Computed values

SCAN predicts that MgCuO2 (space group I41/amd, #141) has a density of states within about 0.2 eV of the Fermi energy of 0.330 states/eV per atom. DFT (r2SCAN) gives a 2D sheet of Sb2SeTe2 (ε_biax = +1% in plane) a valence band maximum below the vacuum level of 5.20 eV. CHGNet 0.3.0 (machine-learned potential) predicts that Sr2RuO2S2 (space group I4/mmm, #139) (+0.75% isotropic strain within the (110) plane) has a volume per atom of 18.3 A^3/atom. PET-OMAD-S+D3(BJ) (machine-learned potential) gives ordered In0.25Ga0.25Sc0.5N (space group P-42m, #111) a formation energy from the elements of -1.04 eV per atom. HSEsol gives a 2D sheet of hafnium dioxide (ε_biax = +2.4% in plane) a computed smallest direct gap of 6.606 eV. DFT-PBEsol gives GST-124 (space group R-3m, #166) (+0.5% isotropic strain within the (0001) plane) a lattice parameter a of 4.267 Å, a c of 38.60 Å, a volumetric mass density of 6.764 g/cm^3, an average nearest-neighbour interatomic distance of 2.987 Å, a shortest Te–neighbor distance in the first coordination shell of 2.938 Å and a longest Te bond length in the first coordination shell of 3.246 Å. In the lab, unstrained GeSb2Te4 (R-3m) shows a = 4.25, c = 41 Å (selected-area electron diffraction). In the lab, unstrained GeSb2Te4 (stable, layered, R-3m) shows a density of 6.467 g/cm³ (calculated from lattice parameters). DFT-PBEsol predicts that Ni (space group Fm-3m) has a Debye temperature ΘD from the average sound velocity of 517.5 K. Experimentally, Ni (Fm-3m) has a Debye temperature of 440 K (calorimetric, low-temperature limit). PW91 predicts that 2H-gallium monoarsenide (remark: without LO-TO splitting) has a highest phonon wavenumber at q = 0 (without LO–TO splitting) of 254 cm^-1. In experiments on GaAs (P63mc), the highest zone-centre phonon is 267 cm⁻¹ (nanostructure, Raman scattering at room temperature). DFT-PBE gives a sheet of InSbSe3 (on the lattice of BiSbSe3) (remark: doubtful) an EA of 4.51 eV. DFT-PBEsol gives Cu6Ir3Pt (space group P-6m2, #187) (-2.4% isotropic strain within the (0001) plane) (remark: doubtful) a strain energy per atom of 24.03 meV per atom. DFT (r2SCAN) predicts that alpha-zirconium (space group P63/mmc, #194) has a bulk modulus B0 of 95 GPa. In the lab, it shows a bulk modulus of 89 GPa. DFT-PBEsol predicts that CoPt2Ni9 (space group P4/mmm, #123) has a density of states within about 0.4 eV of the Fermi energy of 1.448 states/eV per atom, a spin polarisation in the vicinity of the Fermi level of -56.81 % and a largest on-site spin moment of 1.791 Bohr magnetons. DFT-PBE gives ordered Sn0.5Si2.5C (space group Cm, #8) (-3% isotropic strain within the (001) plane) a volume per atom of 16.0 A^3/atom. PET-OMat-S (machine-learned potential) predicts that AuCuIn8 (space group C222, #21) (-3% isotropic strain within the (001) plane) has a volume per atom of 24.6 A^3/atom. Stillinger-Weber (force field) predicts that ordered Cd0.75Zn0.25S (space group P3m1, #156) (+1.2% isotropic strain within the (0001) plane) has a strain energy per atom of 3.063 meV per atom and an avg. in-plane stress (+ = tension) of 1.720 GPa. PET-OMat-S (machine-learned potential) predicts that double perovskite LiLa2RuO6 (-2.25% (010) biaxial strain, out-of-plane dimension fixed) has a strain energy per atom of 11.27 meV per atom and an avg. in-plane stress (+ = tension) of -6.771 GPa. MACE-MPA-0 (machine-learned potential) predicts that ordered Na0.5Li0.5TaO3 (space group R3, #146) has a softest optical mode frequency at q = 0 (negative if unstable) of 122.6 cm^-1. rev-vdW-DF2 predicts that TaSiC2 (space group Pmm2, #25) has a formation energy from the elements of 0.43 eV per atom. WC gives a 2D sheet of tungsten(IV) sulfide (ε_biax = -1% in plane) a valence band maximum below the vacuum level of 5.68 eV. PET-OMat-S (machine-learned potential) gives rubidium iron tetrafluoride (space group P4/mmm, #123) a volume per atom of 17.0 A^3/atom. In experiments on RbFeF4 (Pbcm), the volume is 15.10 Å³/atom (diffraction). WC gives WMoN (space group R3m, #160) (P = 6 GPa) a density of states within about 0.2 eV of the Fermi energy of 0.540 states/eV per atom and an average band velocity magnitude at EF of 4.113 10⁵ m/s. DFT-PBEsol gives TaAl (space group Cmmm, #65) a density of states within about 0.2 eV of the Fermi energy of 0.362 states/eV per atom. DFT-PBEsol gives Ni2In-type dirubidium sulfide (space group P63/mmc, #194) (remark: without LO-TO splitting) a highest phonon wavenumber at q = 0 (without LO–TO splitting) of 173 cm^-1. RPBE predicts that hcp Zn (space group P63/mmc) (remark: doubtful) has a density of states within about 0.2 eV of the Fermi energy of 0.184 states/eV per atom and an average band velocity magnitude at EF of 14.84 10⁵ m/s.